GGA-PBEsol run on B2 TiRu finished: average DOS within approximately ±0.4 eV of the Fermi level = 0.295 states/eV per atom
LDA run on CaNi2As2 (I4/mmm), (100) surface, 4.1 Å film finished: surface energy = 1.2 J/m^2
r2SCAN+D3(BJ) run on ordered In0.5Ga0.5S (P-3m1, #164), free-standing 2D crystal, 1 layer (remark: doubtful) finished: electron affinity = 4.4 eV
HSE06@PBE run on Y2O3 (R-3c), (0001) surface, 10.0 Å film finished: theoretical band gap = 3.8 eV; vs measured: bulk Y2O3 (Ia-3): optical gap 5.61 eV (polycrystal, Tauc analysis of the UV absorption edge)
r²SCAN run on Ge3Si (P3m1), neutral Ge vacancy (site 5 of 6), 32-atom cell finished: avg. 1NN radial relaxation around the defect (+ outward, − inward) = -0.615 Å, maximum host-atom displacement Δr_max = 2.304 Å
GGA-PBEsol run on Hf2O2STe (P2_1, #4) (remark: doubtful: it includes the strain energy of another functional's geometry) finished: enthalpy of formation = -2.3 eV/atom
GGA-PBEsol run on ZrMoN2 (P-6m2, #187), oxygen incorporated on the nitrogen sublattice, 1 in 18 finished: ΔE_sub = -1.1 eV
GGA-PBEsol run on B2 CoAl (Pm-3m) finished: unit cell dimension a = 2.823 Å, calculated density = 6.343 g/cc, nearest-neighbor distance averaged over all atoms = 2.445 Å, minimum nearest-neighbour distance = 2.445 Å; vs measured: a = 2.864 Å (β, CsCl type), density 6.14 g/cm³ (B2, from lattice parameters)
GGA-PBEsol run on Al6As4PSb (Cm, #8), tin incorporated on the aluminum sublattice (site 5 of 6), 1 in 12 finished: theoretical largest eigenvalue gap in the neighborhood of the Fermi level = 0.375 eV, theoretical electronic gap between occupied and empty levels = 0.000 eV
GGA-PBE run on umangite (Cu3Se2), phosphorus incorporated on the selenium sublattice, 25% P (remark: doubtful: the average over energy may be far from the value at the Fermi level itself, and can even change the other way) finished: average DOS within approximately ±0.4 eV of the Fermi level = 0.521 states/eV per atom
r2SCAN+D3(BJ) run on 1T-TaS2 (P-3m1) finished: volume per atom = 19 Å3/atom; vs measured: TaS2 (Fmm2): volume 35.06 Å³/atom (diffraction)
GGA-PBE run on rock salt nickel monoxide finished: unit cell dimension a = 4.213 Å, calculated density = 6.635 g/cc, nearest-neighbor distance averaged over all atoms = 2.106 Å, average bond length from Ni to its 6 closest atoms = 2.106 Å; vs measured: a = 4.168 Å (298 K), density 6.67 g/cm³ (slightly nickel-deficient)
RPBE run on β-Ga2O3 (C2/m), (100) surface, 17.9 Å film (remark: doubtful: it includes the strain energy of another functional's geometry) finished: surface energy = 0.2 J/m^2
r²SCAN run on NiAs-type chromium(II) telluride (P6_3/mmc, #194) finished: net spin moment = 2.0 μB per atom; vs measured: saturation moment per atom 1.15 μB (NiAs type)
PBE0@PBE run on ordered Ga0.5Al0.5N (P-4m2, #115), (1 0 0) facet, 4.7 Å film finished: electron affinity = 3.3 eV
GGA-PBE run on wurtzite beryllium monoxide (P6_3mc, #186), (10-10) facet, 7.0 Å film finished: VBM depth below vacuum = 7.0 eV
GGA-PBE run on ZnIn2 (I4/mcm, #140), (1 0 1) facet, 8.4 Å film finished: average DOS within approximately ±0.2 eV of the Fermi level = 0.419 states/eV per atom
HSE06@PBE run on HfSiN2O (Cm, #8) finished: theoretical band gap = 4.5 eV
GGA-PBEsol run on BaSrTi2O6 (Fm-3m) finished: electron effective mass = 0.55 m_e
GGA-PBEsol run on MgSiN2 (P3m1), C substituting for N (3-fold site), 1 in 18 finished: unit cell dimension a = 3.079 Å, cell parameter along the c axis = 5.311 Å, doped-site bond distance d_avg, averaged over the 3 nearest neighbours = 1.885 Å, atomic volume change ΔΩ/Ω_0 = 0.395 %
PET-OMat-S (machine-learned potential) run on PbFCl-type lanthanum oxide chloride, (1 0 0) facet, 12.4 Å film finished: surface energy = 0.6 J/m^2
GGA-PBE run on Al2GaAs3 (Imm2), (010) surface, 18.3 Å film finished: VBM depth below vacuum = 5.1 eV
PBE+D3(BJ) run on PbMnCl2I2 (P2/m, #10), free-standing 2D crystal, 1 layer finished: cleavage energy E_cl = 0.2 J/m^2
rev-vdW-DF2 run on SnGeSeTe (R3m, #160) finished: B_0 = 35 GPa